Calculated properties

HfZrSbAs [P-6m2] by r2SCAN meta-GGA → volume 22.0 Å³ per atom
Ag4PbGeS6 [Cm], pressurized to 8 GPa by SOGGA → volume 17.8 Å³ per atom
full-Heusler HfNi2Sn [Fm-3m] by DFT (PBEsol) → volume 14.9 Å³ per atom; vs observed: volume = 15.19 Å³/atom (diffraction)
K2ZrI4Br2 [I4/m] by r2SCAN meta-GGA → volume 40.4 Å³ per atom
Na2TeF6 [P-31m], ordered, space group P-31m, 33% unlike pairs by DFT (PBEsol) → volume 12.7 Å³ per atom
Al4N3As [Cm] by MS-B86bl → volume 13.3 Å³ per atom
Nb6C5N [P-31m] by SevenNet-0 (machine-learned potential) → volume 11.4 Å³ per atom
Sr3Sc2Cu2O5Se2 [I4/mmm] by r2SCAN meta-GGA → volume 16.1 Å³ per atom
Ni-Sn-Pd-Al compound NiSnPd3Al [P-6m2] by r2SCAN meta-GGA → volume 15.1 Å³ per atom
In6TaVO8 (indium tantalum vanadium oxide) [Pmm2], biaxially strained by -0.8% in the (001) plane by DFT (PBEsol) → volume 18.5 Å³ per atom
Co-Al compound Co5Al6 [Immm] by DFT (PBEsol) → volume 12.1 Å³ per atom
Hf-Au-Ag compound HfAuAg [I4mm] by r2SCAN meta-GGA → volume 18.2 Å³ per atom
MgZn2O3 (magnesium zinc oxide) [I-4m2], biaxially strained by +1% in the (110) plane by PET-OMat-S (machine-learned potential) → volume 12.4 Å³ per atom
CN6O [Pnma], pressurized to 1 GPa by r²SCAN+D3(BJ) → volume 12.0 Å³ per atom; vs observed: CN6O (Pnma) at ambient pressure: volume = 13.58 Å³/atom (150 K, diffraction)
Y2Ga2Se (yttrium gallium selenide) [R-3m], biaxially strained by +1.5% in the (0001) plane by DFT (PBEsol) → volume 21.9 Å³ per atom
ψ-Au3In2 by PET-MAD-S 1.6 (machine-learned potential) → volume 21.3 Å³ per atom